First-principles data

r²SCAN gives the (001) surface of Co2Al9 (P21/c) (no spin) a surface energy of 1.61 J/m².
r²SCAN gives Ta6Mg3O11(0001) (P-3m1) a work function φ of 3.32 eV.
r²SCAN gives SnSc2S5 (C2/m) a shear modulus of 28 GPa and an elastic modulus of 70 GPa.
r²SCAN gives the (011) surface of Cs4Tl2Ti2O7 (P21/c) a surface energy of 0.22 J/m².
Boltzmann equation in r²SCAN predicts that Th7CeO16 (Fm-3m) (temperature: 300) has a directionally averaged lattice thermal conductivity κ_L at 300 K from the r2SCAN phonon BTE of 10.40 W/(m K), a smallest principal value of the lattice thermal conductivity tensor at 300 K calculated with the r²SCAN functional of 10.4 W/(m K), a r2SCAN Boltzmann-transport lattice thermal conductivity anisotropy (highest/lowest direction) at 300 K of 1.00 and a mean ratio of phonon line width to phonon frequency at 300 K (DFT-BTE, r2SCAN) of 2.01 %.
r²SCAN predicts that MnFeSi4 (Cmce) has a site magnetic moment (max.) of 1.46 μB and an energy of the lowest non-ferromagnetic order relative to the ferromagnetic state of -24 meV per magnetic atom.
r²SCAN gives Cs2Au3 (Immm) a bandwidth of hyperbolic dispersion of 0.44 eV, a chroma √(a*² + b*²) of 5, a CIE 1976 lightness (L*) of 64, an a* value of 5, a CIELAB yellow-blue coordinate b* of -2 and a smallest eigenvalue of the plasma frequency tensor of 1.33 eV.
r²SCAN+rVV10 gives In4Bi3Sb (P-43m) a volumetric mass density of 6.77 g/cm^3, a formation energy with respect to competing phases of 3 meV/atom, an atomisation energy per atom of 2.70 eV per atom and a total density of states (TDOS) at E_F of 0.009 per eV per atom.
r²SCAN predicts that Hf2BiNdO7 (Cc) has a ΔH_f of -3.23 eV per atom.
r²SCAN gives AlFe5Si4(1 1 0) (P4/mmm) (NSP calculation) a work function φ of 4.89 eV.
HSE06 gives cubic Hf3N4 (I-43d) a calculated lowest direct bandgap of 1.95 eV. Experimentally, it has a band gap of 1.8 eV (cubic (c-Hf3N4)).
Boltzmann equation in PET-MAD, on a structure that the potential relaxed and DFT didn't predicts that famatinite-type Ga3InN4 (temperature: 300) has a direction-averaged lattice thermal conductivity at 300 K from the phonon BTE with a machine-learning interatomic potential of 76.20 W/(m K), a lattice contribution to the thermal conductivity at 300 K, maximum over all directions (Boltzmann transport, machine-learnt potential) of 79.16 W/(m K), a phonon thermal conductivity κ_ph in the direction where it is lowest, from the Boltzmann equation with an ML potential at 300 K of 70.28 W/(m K), a lattice thermal conductivity anisotropy ratio κ_max/κ_min at 300 K (BTE, machine-learned potential) of 1.13, a Tr(κ_L)/3 of the isotope-pure crystal at 300 K from the phonon Boltzmann equation with an ML interatomic potential of 84.41 W/(m K) and a phonon ⟨Γ/ω⟩ at 300 K (MLIP, BTE) of 0.20 %. As measured, In0.25Ga0.75N (alloy, P63mc) has a thermal conductivity of 2.8 W/(m K) (film, 608 nm, 295 K, time-domain thermoreflectance).
r²SCAN+U gives SrCaCrP2O8 (P-1) a MFP above which phonons contribute half of κ_L at 300 K from the Boltzmann transport equation with r²SCAN+U of 12.3 nm and a four-phonon contribution to the total scattering rate of heat-carrying phonons at 300 K (BTE, r2SCAN+U) of 13.4 %.
HSE06 predicts that In2KCsSb8 (P2) has a calculated lowest direct bandgap of 1.59 eV.
HSE06 predicts that SnCdHgS4 (Imma) has a calculated VBM–CBM gap of 0.74 eV.
r²SCAN predicts that SnIr (P6/mmm) has a ΔH_f of -0.17 eV per atom.
r²SCAN gives Sn2Ni(1 1 1) (Fm-3m) (NSP calculation) a surface energy of 0.65 J/m².
r²SCAN+rVV10 gives Pt2Te3(0001) (R-3m) a surface energy of 0.25 J/m².
r²SCAN+D4 gives Hg9Y2Ge4F24(0001) (P-3) a work function φ of 4.57 eV.
HSE06 gives Nb2LaBaO3N3 (P1) a high-frequency dielectric constant of 6.79, a frequency of the lowest-lying optic mode at the zone centre of 82 1/cm and a maximum phonon frequency ω_max at Γ (with NAC) of 965 1/cm.
r²SCAN+U predicts that magnesiochromite (Cr2MgO4) (temperature: 600) (remark: without scattering by spins) has a lattice thermal conductivity along the most conductive direction at 600 K (BTE, r2SCAN+U) of 24.11 W/(m K), an average lattice thermal conductivity of the isotopically pure crystal at 600 K (BTE, r2SCAN+U) of 24.42 W/(m K), a lattice thermal conductivity along the a axis at 600 K from the Boltzmann transport equation with r2SCAN+U of 24.11 W/(m K), a lattice thermal conductivity along the b axis at 600 K (BTE, r2SCAN+U) of 24.11 W/(m K) and a κ_ph ∥ c (600 K, BTE, r2SCAN with Hubbard U) of 24.11 W/(m K).
r²SCAN+rVV10 gives CuAu-ordered GaAlAs2 (P-4m2) a total magnetic moment per atom of 0.00 Bohr magnetons per atom.
r²SCAN gives Nb2Ti2AlN5 (I4/mmm) a bulk modulus of 299 GPa.
r²SCAN gives Bi2O3 (P-421c) a static dielectric constant κ of 34.2. Measurements on Bi2O3 (P21/c) find a static permittivity of 18.2 (298 K, at 2 MHz).